Calculated properties

We ran vdW-DF-cx on N substituting for C in Ti2GaC MAX phase in P63/mmc (1 in 8) (remark: doubtful: it includes the strain energy of another functional's geometry) and found that its substitution energy is -2.7 eV.
When NaSbSe2 in C2/m is calculated with CAM-B3LYP, the calculated band gap is 3.6 eV. Experimentally, NaSbSe2 (Fm-3m) has a band gap of 1.3 eV (298 K, approximate).
We ran optPBE-vdW on copper niobium oxide (Cu3Nb2O8) in P-1, #2 (remark: not the ground state) and found that its density of states within about 0.4 eV of the Fermi level is 0.359 states/eV per atom, its spin polarisation near the Fermi level is -15.93 % and its largest spin moment on one atom is 0.494 μB. Experiment gives it an ordered moment of 0.69 μB (triclinic, polar helicoidal magnetic phase, powder, for Cu, 1.6 K).
We ran v2-sregTM on a (001) film of Y2O3 (about 13 Å thick, with Gd for the outermost Y) and found that its magnetic moment is 0.7 μB/atom.
When indium aluminum phosphide (In2AlP3) in Cmc2_1, #36 is calculated with HSE12, the calculated smallest direct gap is 2.377 eV.
When a (0 0 1) slab of Pd-Cu-Zn compound Pd3CuZn in Cmcm, #63 (d_slab = 8.1 Å) is calculated with DFT-HSE06, the density of states within about 0.2 eV of the Fermi level is 0.223 states/eV per atom.
When a (0 0 1) slab of Y-Fe-Al compound YFeAl4 in Pmma, #51 (d_slab = 13.3 Å) is calculated with PET-OMat-S (machine-learned potential), the surface energy is 1.1 J/m2.
We ran DFT-HSE06 on arsenic incorporated on the sulfur sublattice (As_S) in ordered AgInS0.5Te1.5 in C2, #5 (1 in every 4 substituted) (remark: doubtful: it includes the strain energy of another functional's geometry) and found that its substitution energy is 1.6 eV.
When a (1 0 0) slab of Pb7Se6Te in C2/m, #12 (d_slab = 13.6 Å) is calculated with HISS, the ionization potential is 4.9 eV.
We ran DFT-PBEsol on Cu2Al2Se3Te in C2 (remark: doubtful) and found that its mean electronic relative permittivity is 8.958 and its long-wavelength refractive index (mean over directions) is 2.993.
We ran PBEsol+SOC on chromium incorporated on the vanadium sublattice (Cr_V) in tantalum vanadium silicide (Ta2VSi2) in P4/mbm, #127 (1 in every 6 substituted) and found that its largest orbital moment on one atom, in size is 0.078 μB.
When rhodium incorporated on the copper sublattice (Rh_Cu) in copper(I) tetracyanoborate (CuBC4N4) in P-43m, #215 (1 in every 4 substituted) is calculated with DFT-PBEsol, the calculated widest gap near the Fermi level is 2.481 eV and the calculated gap between filled and empty levels is 2.481 eV.